Simulation summary

Crystal & Space group & lab value & Theory & Remark & Result \\
\hline
CaN & R-3m & - & hybrid DFT (HSE06) & - & largest atomic moment 0.93 μB; magnetisation 0.00 T; lead of parallel spins over the best other order -13 meV per magnetic atom \\
Zr3Ti2Bi3 & P63/mcm & - & DFT (r2SCAN) & - & largest atomic moment 0.19 μB; magnetisation 0.07 T; size of the spin polarisation at Fermi level 7 %; lead of parallel spins over the best other order 1 meV per magnetic atom \\
In$_{8}$RhCe$_{2}$ & P4/mmm, tetragonal & ordered moment 0.55 μB (for Ce, by neutron scattering) & DFT (r2SCAN) & - & largest atomic moment 0.96 μB; magnetisation 0.00 T; size of the spin polarisation at Fermi level 0.0 %; lead of parallel spins over the best other order -8 meV per magnetic atom \\
LiPdRhF6 & P-31c & - & DFT-PBE & - & largest atomic moment 1.24 μB; magnetisation 0.00 T; lead of parallel spins over the best other order -33 meV per magnetic atom \\
NpUO$_{2}$F$_{4}$ & Pmc2$_{1}$, orthorhombic & - & r2SCAN+rVV10 & - & largest atomic moment 2.70 μB; magnetisation 0.61 T; lead of parallel spins over the best other order 4 meV per magnetic atom \\
UZrN2 & I41/amd & - & DFT (r2SCAN) & the magnetic order is undecided & largest atomic moment 1.33 μB; magnetisation 0.38 T; size of the spin polarisation at Fermi level 3 %; lead of parallel spins over the best other order 2 meV per magnetic atom \\
LiCoAlF6 & R3 & - & r2SCAN+U & the magnetic order is undecided & largest atomic moment 2.66 μB; magnetisation 0.00 T; lead of parallel spins over the best other order -0.4 meV per magnetic atom \\
Fe$_{4}$Na$_{5}$O$_{8}$ & P1, triclinic & - & DFT (r2SCAN) & - & largest atomic moment 3.55 μB; magnetisation 0.05 T; lead of parallel spins over the best other order -246 meV per magnetic atom \\